* GaMg$_2$SbN$_4$ (space group Pc, No. 7): the study of doping limits (r2SCAN+rVV10, against HSE06's band edges) p-type doping limit above the valence-band top 1.29 eV, n-type doping limit below the conduction-band bottom 0.59 eV, lower doping limit 0.59 eV
* calcium metagermanate perovskite (space group Pnma, No. 62): HSE calculated band gap 3.86 eV
* Zr$_3$Pd$_3$Sb$_4$ (zirconium palladium antimonide) (space group I$\bar{4}$3d, No. 220): a learned potential, on a structure that the potential relaxed and DFT didn't volume by a learned potential, on a structure that it relaxed and DFT didn't 20.31 Å³ per atom, formation energy by a learned potential, on a structure that it relaxed and DFT didn't -0.814 eV per atom, energy above rivals by a learned potential, on a structure that it relaxed and DFT didn't 2 meV per atom
* Ba2TaAs3 (space group Pnma): r2SCAN+rVV10 calculated band gap 1.05 eV
* Hf$_3$AlB$_4$ (hafnium aluminum boride) (space group P$\bar{6}$m2, No. 187), element: Al: r²SCAN surface energy of the lowest termination of the easiest face 1.92 J/m², work function of the lowest termination of the easiest face 4.07 eV, share of Al in the easiest face as seen from above 93 %
* ScCu3Al2 (space group Cmmm): r²SCAN shear modulus 75 GPa, Young's modulus 186 GPa
* LiAgIn$_2$Se$_4$ (lithium silver indium selenide) (space group P2/m, No. 10): HSE calculated least direct gap 0.34 eV, calculated band gap with spin-orbit coupling 0.32 eV
* Li-Th-Pt-In compound LiThPtIn (space group F$\bar{4}$3m, No. 216): r²SCAN shear modulus 46 GPa, Young's modulus 121 GPa
* lanthanum hexaboride (space group Pm$\bar{3}$m, No. 221): r²SCAN volume 10.2 Å³/atom; vs measured: volume = 10.26 Å³/atom (diffraction)
* TiAlLaSrO$_6$ (space group P4mm, No. 99): HSE formation energy -3.34 eV/atom
* K$_2$YScSe$_4$ (potassium yttrium scandium selenide) (space group P2/m, No. 10): HSE formation energy -1.89 eV/atom
* Ti$_2$Mg$_5$Sr$_2$K$_2$Sb$_6$TeO$_{30}$ (space group P3, No. 143): r2SCAN+rVV10 density 4.89 g/cm³, energy above competing phases 28 meV/atom, cohesive energy 5.02 eV/atom